Simulation summary

Q: What does r²SCAN+U with independent particles and r²SCAN+U's gap give for perovskite rubidium trifluoromanganate (structure optimized with r2SCAN+U)?
A: The high-frequency dielectric constant ε∞ is 2.36.
In experiments on it, the electronic permittivity is 2.09 (single crystal, infrared reflectivity at room temperature).